Task: estimate the HSE06 result for orthorhombic SrLa2Al2 [No. 65].
Answer: electronic density of states near the Fermi level (within about 0.2 eV) 0.904 states/eV per atom

Task: estimate the LDA result for tetragonal MgSn8 [No. 139] (on the lattice of MgIn8) (remark: doubtful).
Answer: electronic density of states near the Fermi level (within about 0.2 eV) 0.517 states/eV per atom

Q: What does r2SCAN give for rhombohedral CdZn2S3 [No. 160]?
A: The cell volume per atom is 21.4 Å³ per atom.

Task: estimate the r2SCAN result for InB4As2P3 [R3m] (remark: without LO-TO splitting).
Answer: highest Γ-point phonon frequency 752 cm-1

Q: What does HSE06 give for tetragonal Y3Au2In [No. 123] (+1% biaxial strain in the (100) plane)?
A: The computed E_gap is 0.00 eV.

Task: estimate the r2SCAN result for rhombohedral Hf2V2W3 [No. 166].
Answer: phonon-limited basal-plane resistivity at 300 K 39.59 μΩ-cm, c-axis resistivity due to electron-phonon scattering at 300 K 36.12 μΩ-cm, electron-phonon mass enhancement parameter λ 0.701 and average distance an electron travels between collisions at 300 K 2.917 nm

Task: estimate the rSCAN result for cubic Hg3MgS4 [No. 215] (remark: doubtful: it includes the strain energy of another functional's geometry).
Answer: formation energy from the elements -0.56 eV per atom

Task: estimate the r2SCAN result for trigonal LaZrPO6 [No. 149].
Answer: mass per unit volume 5.161 g cm⁻³, mean nearest-neighbor separation 1.848 Å, cell parameter a 5.121 Å, cell parameter along the c axis 5.059 Å and mean distance between the phosphorus site and the 6 closest atoms 1.727 Å

Task: estimate the PBEsol result for NiAs-type scandium monotelluride [No. 194].
Answer: cell volume per atom 24.5 Å³ per atom

Task: estimate the PET-OMat-S (machine-learned potential) result for tetragonal KAgC2 [No. 123] (-1.5% biaxial strain in the (110) plane).
Answer: lowest ω_opt(Γ) (< 0 if imaginary) 64.13 cm-1

Q: What does LDA give for CaLaRuNi [Amm2]?
A: The computed E_gap is 0.00 eV.

Q: What does r²SCAN+D3(BJ) give for 2H-tin disulfide (+2.25% shear strain between [0001] and [11-20]) (remark: without LO-TO splitting)?
A: The highest Γ-point phonon frequency is 345 cm-1.
In the lab, unstrained SnS2 (P-3m1) shows a highest zone-centre phonon of 339 cm⁻¹ (single crystal, room-temperature far-infrared reflectivity).

Task: estimate the HSE12 result for MgGaAlSeS2Te [P1] (+1.6% biaxial strain in the (001) plane).
Answer: computed minimum vertical band gap 3.311 eV, E_strain 1.826 meV/atom and direction-averaged in-plane stress σ_ip (positive for tension) 0.705 GPa

Q: What does rigid-ion Morse (force field) give for tetragonal Ba2Sc2O5 [No. 123] (at 9 GPa)?
A: The cell volume per atom is 14.8 Å³ per atom.

Task: estimate the HSE06 result for Zr3N2S [P63/mmc] (remark: doubtful: it includes the strain energy of another functional's geometry).
Answer: formation energy from the elements -1.78 eV per atom

Q: What does PBEsol give for trigonal Fe2Co3Ge [No. 164]?
A: The bulk modulus B is 207 GPa.

Task: estimate the optB88-vdW result for SrCaY2Au4Zn4 [C2/m] (remark: doubtful: it includes the strain energy of another functional's geometry).
Answer: formation energy from the elements -0.70 eV per atom

Q: What does r2SCAN give for tetragonal VAu4 [No. 139] (-3% biaxial strain in the (001) plane)?
A: The lowest ω_opt(Γ) (< 0 if imaginary) is 28.05 cm-1.

Task: estimate the optPBE-vdW result for monoclinic InGaSe2Te [No. 8].
Answer: bulk modulus B 26 GPa

Task: estimate the PET-OMAD-S (machine-learned potential) result for In2SbAs [I-42d].
Answer: formation energy from the elements -0.13 eV per atom

Task: estimate the r2SCAN result for orthorhombic Ta5Pt [No. 65].
Answer: electronic density of states near the Fermi level (within about 0.4 eV) 0.772 states/eV per atom and Γ-point frequency of the computational cell's topmost phonon branch 185.8 cm-1

Q: What does HSE06 give for V2Ni2GeSi [P4mm]?
A: The electronic density of states near the Fermi level (within about 0.2 eV) is 0.640 states/eV per atom.

Task: estimate the PET-OMat-S (machine-learned potential) result for tetragonal VMnGa [No. 107] (-1.5% uniaxial strain along [001]).
Answer: cell volume per atom 12.8 Å³ per atom

Q: What does r²SCAN+D3(BJ) give for NbTiGeSi3 [C2]?
A: The electronic density of states near the Fermi level (within about 0.2 eV) is 0.239 states/eV per atom.

Task: estimate the PET-OMAD-S (machine-learned potential) result for tetragonal Ti4C [No. 141].
Answer: cell volume per atom 14.0 Å³ per atom

Task: estimate the PET-OMat-S (machine-learned potential) result for monoclinic Ca2Mn2Ge2C [No. 12].
Answer: Hill shear modulus 42.30 GPa, isotropic Young's modulus in the Voigt–Reuss–Hill (VRH) scheme 104.4 GPa, ν_VRH 0.234, longitudinal wave velocity of the polycrystalline aggregate 5.065 km/s, transverse acoustic velocity v_T in polycrystalline form 2.984 km/s and Debye temperature Θ_D from the average sound velocity 380.4 K

Task: estimate the PBEsol+SOC result for monoclinic YVOSe2 [No. 12] (at 5 GPa).
Answer: electronic density of states near the Fermi level (within about 0.2 eV) 0.731 states/eV per atom, maximum local spin moment 1.849 μB and highest atom-resolved orbital moment m_L in absolute value 0.044 μB

Q: What does WC give for Ti3Al2 [R-3m]?
A: The electronic density of states near the Fermi level (within about 0.2 eV) is 0.892 states/eV per atom, the near-E_F spin polarization is -1.17 % and the maximum local spin moment is 0.330 μB.

Task: estimate the PET-MAD-S 1.6 (machine-learned potential) result for Al3As2Sb [Pmn21].
Answer: bulk modulus B 61 GPa

Q: What does r2SCAN give for Cd2HgZnTe4 [Amm2]?
A: The harmonic average of the effective mass of holes over crystal directions is 0.157 mₑ.

Task: estimate the HSE06 result for SrCu2S2 [I4/mmm].
Answer: cell volume per atom 18.1 Å³ per atom

Task: estimate the MACE-MPA-0 (machine-learned potential) result for tetragonal W3Fe5 [No. 123] (at 3 GPa) (remark: without LO-TO splitting).
Answer: highest Γ-point phonon frequency 210 cm-1